First-principles data

Crystal; Symmetry; Case; Theory; Theoretical electronic band gap [eV]; experiment
As2 Ba1 Ni1 Ru1; I4̄m2; -; HSEsol+SOC; 0.00; -
Hf1 S4 Sr2; Pbam; -; HSE06; 2.43; -
Al2 Ni1 Pt1; I4̄m2; -; LDA; 0.00; -
Al2 C1 O1; P4̄m2; -; revM11; 7.19; -
δ′-Ti₂N; I4₁/amd; (001) in-plane biaxial strain of +1%; HSE06; 0.00; -
Ag1 Ta2; P4/nmm; at the lattice parameters of Ta₂Pd; PBEsol; 0.00; -
ordered Ga₀.₂₅In₀.₅Al₀.₂₅N; Cmmm; at the lattice parameters of ScIn₂AlN₄; HSE06; 1.44; -
Mo1 Nb1 V6; Amm2; -; HSE06; 0.00; -
Al3 Ru1 Zr2; R3̄m; -; HISS; 0.00; -
Al1 Ca1 Zn1; P4/nmm; -; HSE06; 0.00; -
ordered Ga₂CS₀.₅Se₀.₅; I4̄; -; PBEsol; 1.33; -
ordered SnSe₀.₇₅S₀.₂₅; Cm; -; r²SCANh; 1.15; SnSe0.75S0.25 (alloy, Pnma): band gap 0.94 eV (300 K)